{"compound": "double perovskite strontium yttrium tantalate", "method": "PBE0", "unit-cell parameter a [Å]": 5.796, "unit cell dimension b [Å]": 5.878, "unit-cell parameter c [Å]": 10.055, "unit cell parameter beta [°]": 125.01}
{"compound": "stephanite (Ag₅SbS₄)", "system": "using the r²SCAN-relaxed structure", "method": "HSE06 with spin-orbit coupling", "calculated smallest valence-to-conduction band separation at the same k-point [eV]": 1.54, "expt.": "band gap = 1.6 eV (stephanite)"}
{"compound": "scheelite lithium gadolinium fluoride", "method": "PBE", "atomic volume [A^3/atom]": 12.8}
{"compound": "tetragonal Zn₃P₂S₈", "space_group": "P4̄n2, tetragonal", "system": "using the r²SCAN-relaxed structure", "method": "G₀W₀@r2SCAN", "calculated electronic band gap [eV]": 4.12, "expt.": "band gap = 3.12 eV (optical)"}
{"compound": "half-Heusler ZrCoSb", "method": "r2SCANh", "calculated smallest valence-to-conduction band separation at the same k-point [eV]": 2.56}
{"compound": "CrB-type yttrium monosilicide", "space_group": "Cmcm, orthorhombic", "method": "HSE06+D3", "atomic volume [A^3/atom]": 20.6}
{"compound": "hexagonal Pd2Ge", "space_group": "P-62m", "method": "r2SCAN+D3", "heat of formation [eV/atom]": -0.54}
{"compound": "xenotime yttrium phosphate", "system": "using the r²SCAN-relaxed structure", "method": "G₀W₀@r2SCAN", "calculated electronic band gap [eV]": 9.26, "expt.": "optical gap = 8.55 eV (powder, 7 K, exciton peak in VUV luminescence excitation spectrum)"}
{"compound": "triclinic BaPd(IO₃)₄", "space_group": "P1, triclinic", "system": "using the r²SCAN-relaxed structure", "method": "r2SCAN with its own U and V", "calculated electronic band gap [eV]": 3.86, "expt.": "band gap = 1.97 eV (UV-vis diffuse reflectance)"}
{"compound": "tetragonal Cr₅B₃", "space_group": "I4/mcm, tetragonal", "method": "r2SCAN+D4", "net magnetization [μ_B/atom]": 0.00}
{"compound": "cubic uranium trisilicide", "space_group": "Pm3̄m, cubic", "method": "revPBE+D3", "unit-cell parameter a [Å]": 3.941, "expt.": "a = 4.035 Å (Cu3Au type)"}
{"compound": "hcp lutetium", "method": "rev-vdW-DF2", "net magnetization [μ_B/atom]": 0.00}
{"compound": "zircon-type thulium phosphate", "method": "PBE+D3", "highest zone-center phonon frequency with LO-TO splitting [1/cm]": 1160}
{"compound": "monoclinic K₃Ta₂AsS₁₁", "space_group": "Cc, monoclinic", "method": "rVV10", "unit-cell parameter a [Å]": 14.481, "unit cell dimension b [Å]": 12.433, "unit-cell parameter c [Å]": 9.507, "unit cell parameter beta [°]": 100.62}
{"compound": "tetragonal CsAuBr₃ perovskite", "space_group": "I4/mmm, tetragonal", "method": "optB86b-vdW", "atomic volume [A^3/atom]": 33.5}
{"compound": "chalcopyrite ZnSnP2", "space_group": "I-42d", "method": "r2SCAN+rVV10", "B0 [GPa]": 76, "expt.": "bulk modulus = 69.4 GPa (chalcopyrite, 298 K)"}
{"compound": "gamma-nickel orthosilicate", "method": "vdW-DF2", "heat of formation [eV/atom]": -1.76, "expt.": "formation enthalpy = -328 kcal/mol (spinel, 298 K)"}
{"compound": "dhcp La", "space_group": "P63/mmc", "method": "r2SCAN", "atomic volume [A^3/atom]": 37.4, "expt.": "volume = 37.42 Å³/atom (diffraction)"}
{"compound": "monoclinic dicopper tin trisulfide", "method": "rev-vdW-DF2", "remark": "without LO-TO splitting", "highest Γ-point phonon frequency [1/cm]": 335}
{"compound": "D03 triiron aluminide", "method": "optB88-vdW", "atomic volume [A^3/atom]": 11.7}
{"compound": "CaFeSi₂O₆ hedenbergite", "method": "r2SCANh", "atomic volume [A^3/atom]": 11.2, "expt.": "volume = 11.25 Å³/atom (diffraction)"}
{"compound": "cesium silver bismuth chloride double perovskite", "space_group": "Fm3̄m, cubic", "method": "optB88-vdW", "unit-cell parameter a [Å]": 10.796, "expt.": "a = 10.775 Å (powder X-ray diffraction at room temperature)"}
{"compound": "potassium blue bronze (K₃Mo₁₀O₃₀)", "method": "PBE", "heat of formation [eV/atom]": -2.02}
{"compound": "B1 lithium hydride", "method": "PBE0", "heat of formation [eV/atom]": -0.46, "expt.": "formation enthalpy = -21.6 kcal/mol (298 K, calorimetry)"}